Simulation summary

r²SCAN run on rhombohedral K2ThV2O8 in R-3m, no. 166 finished: energy of formation = -2.90 eV per atom
HSE run on RbBaIrH6 in F-43m finished: calculated least direct gap = 4.41 eV
r²SCAN run on cubic NaYPd2 in Fm-3m, no. 225 finished: volume = 19.7 Å³ per atom
r²SCAN run on tetragonal SnSiO4 in I4_1/amd, no. 141 finished: net moment = 0.00 μB per atom
rev-vdW-DF2 run on trigonal beryllium bromide in P3m1, no. 156 finished: volume = 23.9 Å³ per atom [observed: BeBr2 (Ibam): volume 26.77 Å³/atom (diffraction)]
HSE run on rhombohedral Li8HfO6 in R-3, no. 148 finished: energy of formation = -2.29 eV per atom
r²SCAN run on KNaAg2Cl4 in P4/mmm finished: density = 3.68 g/cm³, energy above competing phases = 56 meV/atom, cohesive energy = 2.96 eV/atom
r2SCAN+rVV10 run on monoclinic ScI3Cl2 in C2/m, no. 12 finished: calculated least direct gap = 1.11 eV